According to PET-OMAD-S (machine-learned potential), HfWC in P3m1 has a GH of 102.3 GPa, a Hill Young's modulus EH of 266.0 GPa, a C11 of 397.6 GPa, a C12 of 116.2 GPa, a C13 of 141.8 GPa and a C33 of 406.3 GPa. At the GW (G₀W₀@PBE) level, ordered In0.5Ga0.5N in P3m1, no. 156 (external pressure of 6 GPa) shows a calculated smallest direct gap of 0.993 eV. In experiments on In0.5Ga0.5N (alloy, wurtzite, P63mc), the band gap is 1.75 eV (film, 295 K, optical absorption). At the PBEsol level, a two-dimensional (2D) nanosheet of ReSSe (same cell size and shape as WSSe) (remark: doubtful) shows an electron work function of 4.2 eV. At the PBE level, anatase titanium(IV) oxide in I41/amd, no. 141 shows a calculated E_gap of 2.1 eV. In the lab, TiO2 (I41/amd) shows a band gap of 3.3 eV (anatase, 298 K, stated as direct). According to PET-OMAD-S (machine-learned potential), tantalum monophosphide in I41md, no. 109 has a GH of 108.6 GPa, a Hill Young's modulus EH of 276.3 GPa, a C11 of 337.8 GPa, a C12 of 168.8 GPa, a C13 of 138.0 GPa and a C33 of 271.6 GPa. According to PBE, GaAl2N3 in Cm, no. 8 has an electron effective mass m* of 0.26 m_e. At the PBE level, ordered PbS0.2Te0.8 in I4/mmm, no. 139 (external pressure of 4 GPa) (remark: doubtful: the gap is so narrow that the bands may be crossed or inverted) shows a calculated E_gap of 0.1 eV. At the LDA level, GaInAsSb in R3m shows a formation energy per atom of -0.2 eV atom⁻¹.